{"formula": "L21 MnRh2Ti", "case": "on the lattice of MnRh2Ga", "xc": "r²SCAN", "mean distance to the nearest neighbour [Å]": 2.607, "mean distance from the Ti site to its 8 nearest neighbours [Å]": 2.607}
{"formula": "Ti2CuGe", "sg": "P4/mmm", "xc": "GGA-PBEsol", "formation energy [eV per atom]": -0.42}
{"formula": "ordered Mg0.5Zn0.5S", "sg": "I-42d", "xc": "WC", "remark": "doubtful: it includes the strain energy of another functional's geometry", "energy relative to the R3m structure [meV/atom]": -8.78}
{"formula": "Cu2ZnGeTe4", "sg": "I-4", "xc": "HSE", "computed band gap [eV]": 0.54}
{"formula": "GePb2SiC3Sn", "sg": "P1", "xc": "PET-OMat-S (machine-learned potential)", "formation energy [eV per atom]": 0.83}
{"formula": "GaTeCl", "sg": "P21/m", "xc": "r²SCAN+D3(BJ)-ATM+SOC", "computed band gap [eV]": 1.18}
{"formula": "IrCu8", "sg": "I4/mmm", "case": "+1.5% uniaxial strain along [110]", "xc": "BEEF-vdW", "density of states within about 0.2 eV of the Fermi level [states/eV per atom]": 0.456, "energy relative to the unstrained cell [meV/atom]": 0.637, "uniaxial stress, positive in tension [GPa]": 0.987}
{"formula": "K3AgZn2Se4", "sg": "Cm", "xc": "BLYP", "remark": "doubtful: it includes the strain energy of another functional's geometry", "formation energy [eV per atom]": -0.87}
{"formula": "CsZnTlF4", "sg": "I4mm", "case": "+3% uniaxial strain along [001]", "xc": "GGA-PBEsol", "energy relative to the unstrained cell [meV/atom]": 1.018, "uniaxial stress, positive in tension [GPa]": 0.885}
{"formula": "Cr2RuIr5", "sg": "I4/mmm", "xc": "WC", "computed band gap [eV]": 0.00}
{"formula": "ordered BeCdZn0.5Hg0.5S3", "sg": "Cm", "case": "+2.25% shear strain between [100] and [010]", "xc": "r²SCAN+SOC", "energy relative to the unstrained cell [meV/atom]": 0.564, "shear stress [GPa]": 0.391}
{"formula": "MnAlSn", "sg": "I4mm", "xc": "GGA-PBEsol", "volume [Å³ per atom]": 15.1}
{"formula": "VCo3Al2", "sg": "P4/mmm", "case": "-2.4% uniaxial strain along [001]", "xc": "PET-OMat-S (machine-learned potential)", "volume [Å³ per atom]": 11.8}
{"formula": "BaZrO3", "sg": "Cmmm", "experiment": "BaZrO3 (cubic perovskite, Pm-3m): highest zone-centre phonon = 516 cm⁻¹ (single crystal, infrared reflectivity with Kramers-Kronig analysis)", "xc": "r²SCAN", "remark": "without LO-TO splitting", "highest zone-center phonon [cm⁻¹]": 678}
{"formula": "Ta2Zr2GeSi", "sg": "P4mm", "xc": "GGA-PBEsol", "formation energy [eV per atom]": -0.34}
{"formula": "V2Pd8NiRu", "sg": "C2/m", "case": "+2.4% uniaxial strain along [010]", "xc": "r²SCAN+SOC", "density of states within about 0.4 eV of the Fermi level [states/eV per atom]": 1.066}